DFT results

When Cs4Ag2PAs (space group Amm2) (+0.8% biaxial strain in the (100) plane) is calculated with DFT (PBEsol), the volume is 34.5 Å³/atom.

When Ni2Ti4Si3Ge (space group No. 38) is calculated with r2SCAN meta-GGA, the volume is 14.0 Å³/atom.

We ran r2SCAN meta-GGA on Sn3Ge4SeTe6 (space group No. 12) and found that its volume is 28.8 Å³/atom.

We ran DFT (PBEsol) on CdSnO3 (space group R-3c) (+2% biaxial strain in the (0001) plane) and found that its volume is 12.6 Å³/atom.

When Ni2ZrCoSi4 (space group No. 25) is calculated with DFT (PBEsol), the volume is 12.7 Å³/atom.

In experiments on MnPt3 (Pm-3m), the volume is 14.80 Å³/atom (diffraction). We ran DFT (PBEsol) on MnPt3 (space group P4/mmm) (remark: not the ground state) and found that its volume is 14.5 Å³/atom.

When unstrained VPd3 (I4/mmm) is measured, the volume is 14.34 Å³/atom (diffraction). When VPd3 (space group Pm-3m) (-0.5% biaxial strain in the (001) plane) is calculated with MACE-MPA-0 (machine-learned potential), the volume is 14.9 Å³/atom.

We ran HSE06 hybrid DFT on Sn2NbTaY2 (space group No. 115) and found that its volume is 23.8 Å³/atom.

We ran HSE06 hybrid DFT on K2PbBr6 (space group I4/m) and found that its volume is 35.6 Å³/atom.

We ran r2SCAN meta-GGA on Rh4Cr3 (space group No. 139) ((001) biaxial strain, ε = +3%) and found that its volume is 13.2 Å³/atom.

We ran DFT (PBEsol) on AlGa3P2As2 (space group No. 42) ((100) biaxial strain, ε = +1.5%) and found that its volume is 21.9 Å³/atom.

When AlAg6Co (space group No. 123) ((001) biaxial strain, ε = +2.25%) is calculated with EAM (force field), the volume is 16.5 Å³/atom.